{"compound": "ZnPtCa2", "space_group": "Amm2", "method": "r2SCAN meta-GGA", "atomic volume [A^3/atom]": 24.4}
{"compound": "α-beryllium nitride", "observed": "formation enthalpy -588.3 kJ/mol (α, single crystal, 298.15 K, reaction calorimetry)", "method": "r2SCAN+rVV10", "heat of formation [eV atom⁻¹]": -1.26}
{"compound": "MoNbCl6", "space_group": "C2", "method": "r2SCAN+U", "mass density [g/cc]": 3.21, "decomposition energy ΔE_d (compound minus competing phases) [meV per atom]": 65}
{"compound": "MoBe2ZnN4", "space_group": "I-4", "method": "r2SCAN+rVV10", "atomic volume [A^3/atom]": 9.7}
{"compound": "AlNi6Ti", "space_group": "P4/mmm", "method": "DFT (PBEsol)", "heat of formation [eV atom⁻¹]": -0.49}
{"compound": "gamma-trititanium pentoxide", "observed": "Ti3O5 (C2/m): band gap 0.14 eV", "method": "HSE06 hybrid DFT", "Heyd–Scuseria–Ernzerhof (HSE06) energy gap E_g [eV]": 0.79}
{"compound": "Li4NiFe3O8", "space_group": "C2/m", "method": "r2SCAN meta-GGA", "computed bandgap energy [eV]": 0.36}
{"compound": "Co2Fe9Y3B4", "space_group": "P6/mmm", "method": "r2SCAN meta-GGA", "heat of formation [eV atom⁻¹]": -0.21}
{"compound": "NbCsI3", "space_group": "P6_3/mmc", "method": "DFT (PBE)", "atomic volume [A^3/atom]": 41.0}
{"compound": "ReVCl6", "space_group": "P-31m", "method": "r2SCAN+U+rVV10", "computed bandgap energy [eV]": 0.93}
{"compound": "V2Ni3S6", "space_group": "R-3", "method": "r2SCAN meta-GGA", "computed bandgap energy [eV]": 0.21}
{"compound": "TaTiCrO6", "space_group": "P4_2nm", "method": "r2SCAN+U", "bulk elastic modulus [GPa]": 235}
{"compound": "IrTaB", "space_group": "Pnma", "method": "DFT (PBE)", "mass density [g/cc]": 16.60, "atomisation energy per atom [eV atom⁻¹]": 7.81, "N(E_F) [per eV per atom]": 0.42}
{"compound": "CuTlCs2F6", "space_group": "Cmmm", "method": "r2SCAN meta-GGA", "largest site-resolved magnetic moment [Bohr magnetons]": 0.73, "volume magnetization μ_0M [T]": 0.00, "ferromagnetic stabilization energy relative to the lowest competing magnetic order [meV per magnetic atom]": -4}
{"compound": "MgH6C2O6S2", "space_group": "P-3", "system": "orbitals: C H Mg O S", "method": "r2SCAN+rVV10", "exfoliation energy [meV/Å^2]": 5.7, "relative C-s weight at the valence band edge of the isolated layer [%]": 0.0, "monolayer VBM C(p) fraction [%]": 1, "relative H-s weight at the valence band edge of the isolated layer [%]": 0.0, "relative Mg-s weight at the valence band edge of the isolated layer [%]": 0.0, "relative O-s weight at the valence band edge of the isolated layer [%]": 0.0}
{"compound": "ReCoF6", "space_group": "R-3", "method": "r2SCAN meta-GGA", "largest site-resolved magnetic moment [Bohr magnetons]": 2.58, "volume magnetization μ_0M [T]": 0.00}